| crystal | space group | system | functional | remark | result | lab value |
|---|---|---|---|---|---|---|
| rhombohedral Ti4Fe3Co(01-18) surface | R-3m | - | r2SCAN | - | specific surface energy 2.36 J m⁻² | - |
| trigonal Bi2Se(0001) surface | P-3m1 | different surface termination | r2SCAN+rVV10 | - | specific surface energy 0.25 J m⁻² | - |
| orthorhombic CuBS2 | Pna21 | - | HSE06 | - | theoretical smallest direct gap 3.50 eV | CuBS2 (I-42d): optical gap 3.61 eV (at an unstated temperature, by diffuse reflectance, on a powder) |
| Ba4Ag2As2SeS | P-3m1 | - | G₀W₀@r2SCAN (with r2SCAN's spin-orbit coupling added) | - | theoretical lowest direct G₀W₀ quasiparticle gap including SOC 1.28 eV; theoretical difference between the direct and fundamental band gaps (G0W0+SOC) 0.12 eV | - |
| monoclinic Na3Dy4Cu24PtO32 | Cm | - | r2SCAN+U | 4f moments left out | total magnetic moment per atom 0.02 μB/atom | - |
| ScNbN2 | P63/mmc | (10-10) surface | PBEsol | - | WF 3.25 eV | - |
| rhombohedral GaS | R3m | - | rev-vdW-DF2 | - | cell volume per atom 21.9 Å³/atom | GaS (P63/mmc): volume 21.57 Å³/atom (diffraction) |
| triclinic Ba7SrBi4Rh3IrO20 | P1 | - | r2SCAN+rVV10 | - | crystal density 7.85 g/cm3; cohesive energy 5.05 eV/atom | - |
| CaTi2MoN4 | P63/mmc | (10-10) surface | r2SCAN | - | specific surface energy 1.09 J m⁻² | - |
| KScSeS | R3m | - | r2SCAN+rVV10 | - | cell volume per atom 24.1 Å³/atom | - |
| orthorhombic TiCoCu2 | Pmmn | - | r2SCAN | - | largest atom-resolved magnetic moment 0.93 μ_B; saturation magnetisation μ_0M_s 0.00 T; Fermi-level spin polarization magnitude 0.00 %; E(lowest non-FM order) − E(FM) -24 meV per magnetic atom | - |
| monoclinic ZnTiV2O8 | C2/m | - | HSE06 | - | theoretical E_gap 3.70 eV | - |